Computed values

- Sr2MnO3 (Immm), +1% uniaxial strain along [010]: DFT (PBEsol) magnetization M 0.5 μB per atom
- FeIr₃ (P4/mmm), under biaxial strain of +3.6% in the (110) plane, other dimensions fixed: TM magnetization M 0.0 μB per atom
- CoMnTe (F4̄3m), uniaxially strained by +1.5% along [111]: rMS-RPBEl magnetization M 1.3 μB per atom
- EuHO (R3̄m), (0001) in-plane biaxial strain of -1.5%: hybrid DFT (HSE06) magnetization M 2.0 μB per atom
- CdFeRhSc (I4̄m2): optB86b-vdW magnetization M 0.4 μB per atom
- F₂LiMn₃S₄ (P3̄m1), uniaxially strained by -2% along [112̄0]: r2SCAN+rVV10 magnetization M 1.2 μB per atom
- Br₆MgV₂ (C2/m): DFT (r2SCAN) (remark: not the ground state) magnetization M 0.7 μB per atom
- CoNi₅ (P4/mmm), uniaxially strained by +0.8% along [110]: r2SCAN+rVV10 magnetization M 0.9 μB per atom
- Co₂NbTa₃W₆ (Immm): DFT-LDA magnetization M 0.2 μB per atom
- Al₂BNdOs₂ (P4/mmm): rev-vdW-DF2+U magnetization M 0.6 μB per atom
- AlMnNiRu (F4̄3m), uniaxially strained by +0.75% along [001]: hybrid DFT (HSE06) magnetization M 1.1 μB per atom
- VMnIrPt (Pmmm): LDA (VWN) (remark: doubtful) magnetization M 0.3 μB per atom
- K₃La₂S₆Tb (C2/m): LDA+U magnetization M 0.5 μB per atom
- Al₃Co₄Ge (P4/mmm), (001) in-plane biaxial strain of -2%: PBEsol+SOC magnetization M 0.1 μB per atom
- MnCo2Ni2 (C2/m): DFT-LDA magnetization M 0.7 μB per atom
- Cs₂F₅MoO (I4mm), (001) in-plane biaxial strain of -3.6%: DFT (PBEsol) magnetization M 0.1 μB per atom
- cubic perovskite FeO₃Sr (Pm3̄m), uniaxially strained by +3% along [001]: TM magnetization M 0.7 μB per atom; vs experiment: unstrained FeO3Sr (Pm-3m): saturation moment per atom 0.7 μB (in a saturating field, 4 K, pulsed-field magnetization along [111])
- PtV (Pm3̄m): BLYP magnetization M 1.1 μB per atom
- RhCu2 (Fd-3m): DFT-LDA (remark: doubtful: the run may have ended in a false, metastable or unconverged electronic or spin state) magnetization M 0.0 μB per atom
- LiNi (R3̄m), in the unit cell of MgNi: SCAN magnetization M 0.3 μB per atom
- O₅RuW (I4mm): hybrid DFT (HSE06) magnetization M 0.3 μB per atom
- Mn₄NiPt (Cmmm): DFT-LDA (remark: doubtful: the run may have ended in a false, metastable or unconverged electronic or spin state) magnetization M 0.2 μB per atom
- Co₂IrNi (F222): mBEEF magnetization M 1.3 μB per atom
- F₆MoSr (I4/m), uniaxially strained by -1% along [110]: DFT (r2SCAN) magnetization M 0.2 μB per atom